First-principles data

crystal & symmetry & system & experiment & functional & remark & calculated band gap [eV] \\
\hline
IrMo4RuTaW & No. 25 & - & - & HSE & - & 0.00 \\
InS & P-3m1 & - & InS (Pnnm): band gap 1.9 eV (single crystal, 300 K, optical measurements) & MS2 & - & 1.16 \\
PbS & No. 139 & - & PbS (NaCl type, Fm-3m): band gap 0.42 eV (300 K, direct) & HSEsol & - & 0.75 \\
S2TlYb & No. 194 & fixed CsYbS2 cell & - & DD-PBE0 & 4f levels left out & 1.85 \\